Computed values

Compound; Symmetry; System; Method; Remark; Result; experimental value
ScGeSbTe4; Cm; -; hybrid DFT (HSE06); -; "lattice parameter a 13.71 Å; length of lattice vector b 5.967 Å; unit-cell parameter c 12.07 Å; interaxial angle β in the conventional cell 117.8 °"; -
TaNi; P4/mmm; -; DFT (r2SCAN); -; "lattice parameter a 2.737 Å; unit-cell parameter c 3.743 Å"; -
Pb4Sn4Se2TeS5; Immm, no. 71; -; PET-OMAD-S (machine-learned potential); doubtful: the cell and its end members may not have kept one structure; energy relative to the composition-weighted average of Pb2Sn2SeTe3 and Pb2Sn2SeS3 in their Cmmm forms 19.78 meV/atom; -
Sc4Pt2AuAg; R-3m, no. 166; (11-20) face, 11.7 Å film; hybrid DFT (HSE06); -; electronic density of states near the Fermi level (within about 0.2 eV) 0.582 states/eV per atom; -
La2GaTe; Cmcm, no. 63; (001) face, 8.7 Å film; r²SCAN+SOC; -; work function 2.83 eV; -
NiAs-type NbS; -; N_S, 1 in 18; r²SCAN+SOC; -; substitutional energy 0.89 eV; -
BeCdZn2S4; Cm, no. 8; -; hybrid DFT (HSE06); -; "calculated largest energy gap near the Fermi level 3.131 eV; calculated E_gap (HOMO-LUMO) 3.131 eV"; -
B2 RuAl; Pm-3m, no. 221; Cd_Ru, 1 in 16; hybrid DFT (HSE06); -; electronic density of states near the Fermi level (within about 0.4 eV) 0.461 states/eV per atom; -
YSc4; C2/m, no. 12; neutral Y_Sc, 30-atom cell; DFT (r2SCAN); -; "average displacement of first-nearest-neighbor atoms away from the defect site 0.038 Å; maximum atomic displacement in the host lattice 0.059 Å"; -
CaZnSe2; Cmmm; -; WC; -; effective mass of electrons 0.21 m0; -
Y2CoZn; P4/mmm, no. 123; neutral Co_Zn, 32-atom cell, from the pure elements; DFT (r2SCAN); -; energy of formation 0.75 eV; -
marrite (AgPbAsS3); -; (001) face, 7.2 Å film; hybrid DFT (HSE06); -; calculated minimum direct band gap 2.225 eV; -
FePt5Zn4; P4/mmm, no. 123; -; DFT (r2SCAN); -; "lattice parameter a 2.831 Å; unit-cell parameter c 17.61 Å; ρ 15.21 g/cm3; nearest-neighbor distance averaged over all atoms 2.663 Å; minimum interatomic distance 2.658 Å"; -
BaAuNiSn2; P4/nmm, no. 129; (100) face, 4.7 Å film; r²SCAN+rVV10; doubtful; electronic density of states near the Fermi level (within about 0.2 eV) 0.401 states/eV per atom; -
Pt6Cu5Sb; -; thin (001)-oriented layer, about 12 Å thick (on the ordered crystal's own axes); DFT (r2SCAN); -; electronic density of states near the Fermi level (within about 0.2 eV) 0.429 states/eV per atom; -
BaPdSe2; Cmcm, no. 63; -; optPBE-vdW; -; calculated energy gap 0.15 eV; -
IrAl6Si2; P31m; Pt substituting for Ir, 1 in 6; DFT (r2SCAN); doubtful; electronic density of states near the Fermi level (within about 0.4 eV) 0.242 states/eV per atom; -
SrMgZn2Ge2; P-3m1, no. 164; (11-20) face, 4.3 Å film; DFT (PBEsol); -; work function 3.89 eV; -
TaWS2Se2; -; freestanding sheet; DFT (LDA); -; electronic density of states near the Fermi level (within about 0.4 eV) 0.478 states/eV per atom; -
rock-salt AgBr; -; (001) face, 14.2 Å film; HSE06@PBE; -; calculated energy gap 2.07 eV; bulk AgBr (Fm-3m): band gap 2.68 eV (0 K, indirect)
Ti5Sn3O; P63/mcm, no. 193; neutral O_i, 36-atom cell; DFT (r2SCAN); -; maximum atomic displacement in the host lattice 1.141 Å; -
Cd4Hg2MgZnTe8; P1; -; DFT (r2SCAN); -; calculated energy gap 0.85 eV; -
TiCr2; Fd-3m; -; DFT (r2SCAN); -; lattice parameter a 6.808 Å; a = 6.91 Å
Tl2MnSiSe4; I-42m; (100) surface, 7.9 Å film; hybrid DFT (HSE06); not the ground state; largest local magnetic moment (spin contribution) 4.555 μ_B; -